compound & symmetry & system & theory & calculated band gap [eV] & lab value \\
\hline
Li4P2Se6 & C2/m & - & HSE06 & 2.67 & - \\
B2 Cs2 Ga2 O7 & C222$_1$ & - & HSE06 & 5.34 & - \\
Ba3 Nb2 O9 Pd1 & P-3m1 & - & HSE06 & 3.14 & - \\
Cu6 Ge1 S9 Si2 & P1 & - & HSE06 & 1.61 & - \\
Gd1 Li3 N2 & Ia-3 & - & HSE06 & 3.03 & - \\
Rb2 Te3 & Cmc2$_1$ & - & HSE06 & 1.12 & - \\
3R-MoS2 & R3m & - & HSE06+D3 & 1.24 & - \\
NiPdF8 & C2 & - & HSE06 & 2.49 & - \\
Ba1 O9 Si4 & Pbcm & - & HSE06 & 6.67 & - \\
Cd3 O4 Zn1 & Pmn2$_1$ & - & DD-RSH-CAM with spin-orbit coupling & 1.91 & Cd3 O4 Zn1 (alloy, Fm-3m): optical gap 2.8 eV \\
Ba2 Hf4 La1 O12 Tl1 & Pm & - & evGW0 & 5.35 & - \\
Ba1 Ga2 Se8 Si2 & P422 & - & HSE06 & 2.76 & - \\
F16 K1 Mo1 O16 P8 Tl6 & C2/m & - & HSE06 & 1.09 & - \\
Al3 As2 K1 S2 & I-4m2 & - & HSE06 & 2.52 & - \\
I1 Ni2 Sc3 Si2 & P6$_3$/mmc & - & r²SCAN & 0.00 & - \\
Al4 Cu1 Ti7 & Pm & - & r²SCAN & 0.00 & - \\
Ga3 In1 O6 & P-1 & - & r²SCANh & 3.55 & (In0.25Ga0.75)2O3 (alloy): band gap 4.55 eV (film) \\
Mn1 O4 Sb2 & P4$_2$/mbc & - & r²SCAN+U & 1.89 & band gap 2.65 eV (optical band gap) \\
GdIn6GaSe20 & P2 & - & r²SCAN+rVV10 & 1.32 & - \\
ZnThSe3 & Cmcm & - & HSE06 & 1.50 & - \\
Hf1 Ra1 S3 & Pnma & - & DD-r²SCANH with spin-orbit coupling & 2.20 & - \\
Cd2 Cl3 F1 H6 O6 Y2 & P2$_1$/m & - & HSE06+D3 & 4.19 & - \\
As1 Br8 Cl24 I12 Sb3 & P-1 & - & DD-r²SCANH with spin-orbit coupling & 1.80 & - \\
Cr1 Rb4 Se4 & P4$_2$/nmc & - & r²SCAN+rVV10 & 0.98 & - \\
chalcopyrite MgGeP$_2$ & - & - & HSE06 with spin-orbit coupling & 2.10 & MgGeP2 (sphalerite, F-43m): band gap 2.0 eV \\
Cs2CaCl4 & I4/mmm & - & HSEsol & 6.42 & - \\
Al4 In1 N5 & P2$_1$ & - & DD-RSH-CAM with spin-orbit coupling & 4.87 & Al0.8In0.2N (alloy, P63mc): band gap 4.44 eV (film, in the basal plane, 300 K, spectroscopic ellipsometry) \\
O22 Ta7 Y3 & P321 & - & HSE06 & 4.39 & - \\
ZnAl2SiN4 & Pmc21 & start: r²SCAN & GW (G0W0@r²SCAN) & 5.58 & - \\
Bi2 Ca1 O4 & C2/c & - & HSE06 & 3.87 & - \\
Ba2 Bi1 Ga1 O6 & Fm-3m & start: HSE06 & GW (G0W0@HSE06) & 0.90 & - \\
Ge1 Si7 & P-43m & - & HSE06 & 0.96 & - \\